Computed values

HfSnO4 (P-4m2); PBEsol; mean electronic dielectric constant ε$_{∞}$ 5.311; static refractive index n(0) averaged over directions 2.305
wurtzite AlAs (P6$_{3}$mc), +3% biaxial strain parallel to (0001); PBE (remark: doubtful); mean electronic dielectric constant ε$_{∞}$ 9.856; static refractive index n(0) averaged over directions 3.139 [measured: unstrained AlAs (F-43m): refractive index = 3.2 (300 K); unstrained AlAs (zincblende, F-43m): electronic permittivity = 8.18]
greenockite (CdS), +0.75% biaxial strain parallel to (0001); PBE (remark: doubtful); mean electronic dielectric constant ε$_{∞}$ 6.208; static refractive index n(0) averaged over directions 2.492 [measured: unstrained CdS (P63mc): refractive index = 2.5 (average index); unstrained CdS (wurtzite, P63mc): electronic permittivity = 5.2 (averaged)]
Zn$_{3}$S$_{2}$Se (P3m1), +1.2% biaxial strain parallel to (11$\bar{2}$0); PBE (remark: doubtful); mean electronic dielectric constant ε$_{∞}$ 6.431; static refractive index n(0) averaged over directions 2.536
3C-SiC (F-43m); PBE; mean electronic dielectric constant ε$_{∞}$ 7.003; static refractive index n(0) averaged over directions 2.646; linear birefringence (e-ray index minus o-ray index) 0.000 [measured: electronic permittivity = 6.52, refractive index = 2.64 (β (zincblende)); SiC (phase not stated): size of the birefringence = 0.043 (single crystal, at 589 nm)]
BaLiAgGeSe$_{4}$ (I$\bar{4}$), [001] axis strained by +3%, remaining dimensions unchanged; PBEsol (remark: doubtful); mean electronic dielectric constant ε$_{∞}$ 7.036; static refractive index n(0) averaged over directions 2.653
chalcopyrite AgAlTe$_{2}$; LDA (remark: doubtful); mean electronic dielectric constant ε$_{∞}$ 9.271; static refractive index n(0) averaged over directions 3.045
wurtzite ZnO (P6$_{3}$mc), at a pressure of 10 GPa; PBE (remark: doubtful); mean electronic dielectric constant ε$_{∞}$ 5.149 [measured: ZnO (P63mc) at ambient pressure: electronic permittivity = 3.7]
wurtzite AlSb (P63mc), +2% biaxial strain in the (10-10) plane; PBE (remark: doubtful); mean electronic dielectric constant ε$_{∞}$ 12.19 [measured: unstrained AlSb (zincblende, F-43m): electronic permittivity = 9.88 (300 K)]
marcasite-type OsP2 (Pnnm), -1% uniaxial strain along [100]; PBEsol (remark: doubtful); mean electronic dielectric constant ε$_{∞}$ 17.99; static refractive index n(0) averaged over directions 4.241
zinc-blende BP (F$\bar{4}$3m); PBE+D3(BJ); mean electronic dielectric constant ε$_{∞}$ 9.181 [measured: electronic permittivity = 8.6 (zincblende)]
CuAu-ordered Ga$_{0.5}$Al$_{0.5}$As (P$\bar{4}$m2), +2% biaxial strain parallel to (001), zero out-of-plane strain; PBE (remark: doubtful); mean electronic dielectric constant ε$_{∞}$ 13.75; static refractive index n(0) averaged over directions 3.708